RbRuS₂ (C2/c, No. 15) by r²SCAN => net magnetic moment μ 0.00 μB/atom
Sc₂RuAg (Fm-3m, No. 225), (111) face by r2SCAN+rVV10 => γ_surf 1.74 J/m^2
tetragonal TmAgTe₂ by r2SCAN+rVV10 => bulk modulus B 51 GPa
Sr₂Cd₂P₃ (C2/m, No. 12) by r²SCAN => calculated density 4.77 g cm⁻³, E_compound − E_competing phases 11 meV/atom, cohesive energy 3.16 eV atom⁻¹
Ti₂GeN (P6₃/mmc, No. 194) by r²SCAN => calculated density 5.94 g cm⁻³, cohesive energy 5.81 eV atom⁻¹, D(EF) 0.497 per eV per atom
ScSb15Br48 (Cm), (22-1) surface by r2SCAN+rVV10 => γ_surf 0.18 J/m^2
Rh₂B (Pnma, No. 62) by r²SCAN => calculated density 10.45 g cm⁻³, E_compound − E_competing phases 83 meV/atom, cohesive energy 5.92 eV atom⁻¹, D(EF) 0.77 per eV per atom
TaIr₂Zn (I4/mmm, No. 139), (112) face by r²SCAN => ΔE_ads of undissociated CH₄ at the r²SCAN level -0.20 eV
TlScTe₂ (R-3m, No. 166), (0001) face by r²SCAN (remark: may be polar) => γ_surf 0.56 J/m^2
Tm6Fe2Tl (Immm) by r²SCAN => calculated density 9.99 g cm⁻³, D(EF) 0.69 per eV per atom
Pd16B3 (C2/c), (40-1) surface by r²SCAN => E_vac − EF 5.04 eV
PdNb₂O₆ (C2/c, No. 15) by r2SCAN+U+rVV10 => calculated density 4.92 g cm⁻³, E_compound − E_competing phases 209 meV/atom
NiRhSn₄ (P4/mmm, No. 123) by r²SCAN => calculated density 8.54 g cm⁻³, E_compound − E_competing phases -2 meV/atom, cohesive energy 4.13 eV atom⁻¹, D(EF) 0.38 per eV per atom
L12 Ni₃Pt, (111) face by r²SCAN => γ_surf 1.86 J/m^2
Ag₃TeSe₄ (Cmmm, No. 65) by r2SCAN+rVV10, harmonic => min ω_opt(Γ) (r2SCAN, < 0 if imaginary) 28 cm^-1, maximum Γ-point phonon frequency ω_max (r²SCAN, no non-analytic term correction) 172 cm^-1, min. cell-doubling phonon freq. (r2SCAN, imaginary as negative) -63 cm^-1, wavenumber of the largest imaginary mode at the r²SCAN level (written as negative, 0 if absent) -63 cm^-1, phonon cutoff frequency from r2SCAN 174 cm^-1
LiMgTa₂N₄ (I-4m2, No. 119) by r²SCAN => bulk modulus B 234 GPa
NiPtO₂ (R-3m, No. 166), (01-12) face by PET-MAD => non-dissociative H₂O adsorption energy for structures optimised and evaluated with a machine-learning interatomic potential -0.47 eV
CaFe2O4-type BaLa₂O₄ by r2SCAN+rVV10 => ΔHf -3.49 eV atom⁻¹
AgCd2InSe2S2 (Cm) by r2SCAN+rVV10 => ΔHf -0.61 eV atom⁻¹
Zn15CoV16O48 (P1) by r2SCAN+U => bulk modulus B 139 GPa
Tb₂PdAg (P4/mmm, No. 123) by r²SCAN => ΔHf -0.62 eV atom⁻¹
Hg₂CdTe₂S (Cmc2₁, No. 36) by G0W0@r2SCAN (with r2SCAN's spin-orbit coupling added) => calculated lowest direct G₀W₀ quasiparticle gap including SOC 0.41 eV, calculated offset of the smallest direct gap above the band gap in G0W0 with SOC 0.00 eV
MgAs₄ (P4₁2₁2, No. 92) by r2SCAN+rVV10 => volume per atom 23.0 Å³/atom [measured: volume 22.91 Å³/atom (diffraction)]
LaCu₂Sb₂ (P4/nmm, No. 129) by r2SCAN+rVV10 => bulk modulus B 83 GPa